compound	symmetry	theory	result	experiment
Pb2HfTiO6	No. 14	DFT-PBEsol	mass density 9.508 g cm⁻³; average nearest-neighbor distance 2.108 Å; cell length a 8.048 Å; lattice parameter b 5.663 Å; lattice constant c 5.646 Å; ∠(a, c) of the conventional cell 90.23 deg	-
CdIn2Te4	No. 1	DFT-r2SCAN	mass density 5.569 g cm⁻³; average nearest-neighbor distance 2.802 Å; cell length a 7.766 Å; lattice parameter b 7.769 Å; lattice constant c 8.947 Å	CdIn2Te4 (defect chalcopyrite, I-4): density = 5.9 g/cm³
Bi2GaInSe6	P-6m2	DFT-PBEsol	mass density 6.362 g cm⁻³; average nearest-neighbor distance 2.673 Å; cell length a 4.453 Å; lattice constant c 16.36 Å; first-shell ⟨d⟩ at the Se site 2.734 Å	-
TiMo2NbO8	No. 47	DFT-PBE	mass density 5.641 g cm⁻³; average nearest-neighbor distance 1.990 Å; cell length a 2.869 Å; lattice parameter b 6.823 Å; lattice constant c 6.928 Å; average Mo-site bond length (6 nearest neighbors) 2.020 Å	-
KScTi2O6	No. 121	DFT-PBEsol	mass density 4.202 g cm⁻³; average nearest-neighbor distance 2.040 Å; cell length a 5.287 Å; lattice constant c 7.796 Å; average Sc-site bond length (12 nearest neighbors) 2.686 Å	-
B2 CdY	No. 221	DFT-r2SCAN	mass density 6.410 g cm⁻³; average nearest-neighbor distance 3.236 Å; cell length a 3.736 Å; average Cd-site bond length (8 nearest neighbors) 3.236 Å	a = 3.719 Å (diffraction)
Bi2ScFeO6	No. 8	DFT-PBE	mass density 6.912 g cm⁻³; average nearest-neighbor distance 2.000 Å; cell length a 6.371 Å; lattice parameter b 5.936 Å; lattice constant c 7.813 Å; ∠(a, c) of the conventional cell 91.56 deg	-
LuIn3	No. 221	DFT-PBEsol	mass density 9.314 g cm⁻³; average nearest-neighbor distance 3.199 Å; cell length a 4.524 Å; average Lu-site bond length (12 nearest neighbors) 3.199 Å	a = 4.553 Å (diffraction)
AgAuO	Cmme	DFT-PBEsol	mass density 10.38 g cm⁻³; average nearest-neighbor distance 2.034 Å; cell length a 6.359 Å; lattice parameter b 7.607 Å; lattice constant c 4.243 Å; average Ag-site bond length (2 nearest neighbors) 2.110 Å	-
MnS	No. 166	DFT-PBE	mass density 4.276 g cm⁻³; average nearest-neighbor distance 2.566 Å; cell length a 3.641 Å; lattice constant c 8.828 Å; average S-site bond length (6 nearest neighbors) 2.566 Å	MnS (cubic): density = 3.99 g/cm³ (298 K)
PbSnS2	No. 31	rev-vdW-DF2	mass density 6.361 g cm⁻³; average nearest-neighbor distance 2.691 Å	PbSnS2 (teallite, Pnma): density = 6.501 g/cm³
TiNbO4	No. 115	DFT (LDA)	mass density 5.823 g cm⁻³; average nearest-neighbor distance 1.958 Å; cell length a 3.427 Å; lattice constant c 4.972 Å; average Ti-site bond length (4 nearest neighbors) 1.959 Å	-